Calculations on monoclinic KCu3Se2 (C2/m) with HSE06 yield a calculated largest gap near EF of 1.040 eV and a calculated energy of the lowest unoccupied state relative to the highest occupied state of 1.040 eV.

With DD-PBE0, we obtain for rhombohedral CaIn2TiO6 (R3) a calculated largest gap near EF of 4.755 eV and a calculated energy of the lowest unoccupied state relative to the highest occupied state of 4.755 eV.

Calculations on a neutral missing oxygen atom (VO) (site 2 of 2) in rhombohedral MnZnTi2O6 (R3) (supercell size: 40 atoms) with PBEsol yield a calculated largest gap near EF of 0.684 eV and a calculated energy of the lowest unoccupied state relative to the highest occupied state of 0.684 eV.

Calculations on a neutral missing cesium atom (VCs) (site 1 of 3) in tetragonal Cs3KS2 (P-4m2) (supercell size: 24 atoms) with DD-r2SCANH (remark: doubtful: the k-mesh, or the interpolation on it, may be too coarse) yield a calculated largest gap near EF of 2.955 eV and a calculated energy of the lowest unoccupied state relative to the highest occupied state of 0.617 eV.

With DD-RSH-CAM, we obtain for cubic BaTe (Pm-3m) a calculated largest gap near EF of 1.644 eV and a calculated energy of the lowest unoccupied state relative to the highest occupied state of 1.644 eV.

With evGW0@PBEsol, we obtain for orthorhombic Ag3AsS4 (Pmn21) (remark: doubtful) a calculated largest gap near EF of 0.871 eV.

With MS-B86bl, we obtain for a neutral missing aluminum atom (VAl) (site 6 of 8) in monoclinic Al8As7Sb (Cm) (supercell size: 32 atoms) a calculated largest gap near EF of 1.125 eV and a calculated energy of the lowest unoccupied state relative to the highest occupied state of 0.000 eV.

With HSE06, we obtain for a lithium-for-silicon substitution (LiSi) in tetragonal SiO2 (I-42d) (dopant: Li, 6.25%) a calculated largest gap near EF of 4.501 eV, a calculated energy of the lowest unoccupied state relative to the highest occupied state of 0.311 eV, a total spin magnetic moment of the cell of 3 μ_B and a maximum site-projected spin moment of 0.567 μ_B. In the lab, undoped SiO2 (phase not stated) shows a band gap of 9.0 eV (indirect).

Calculations on a bismuth-for-tellurium substitution (BiTe) (site 2 of 4) in monoclinic Ge7SSe2Te4 (Cm) (sublattice concentration 1/12) with HSE06 yield a calculated largest gap near EF of 0.471 eV and a calculated energy of the lowest unoccupied state relative to the highest occupied state of 0.000 eV.

With M06, we obtain for rhombohedral Y2Sc2GaN5 (R3m) a calculated largest gap near EF of 2.110 eV and a calculated energy of the lowest unoccupied state relative to the highest occupied state of 2.110 eV.

With HSE06+D3(BJ), we obtain for a neutral Cu interstitial in P (Amm2) (24-atom cell) a calculated largest gap near EF of 1.311 eV and a calculated energy of the lowest unoccupied state relative to the highest occupied state of 0.000 eV. Measurements on undoped P (orthorhombic layered black phosphorus, Cmce) find a band gap of 0.3 eV (electrical measurements).

Calculations on a lead-for-strontium substitution (PbSr) in rhombohedral BaSrNCl (R3m) (sublattice concentration 1/7) with r2SCAN yield a calculated largest gap near EF of 1.842 eV and a calculated energy of the lowest unoccupied state relative to the highest occupied state of 1.842 eV.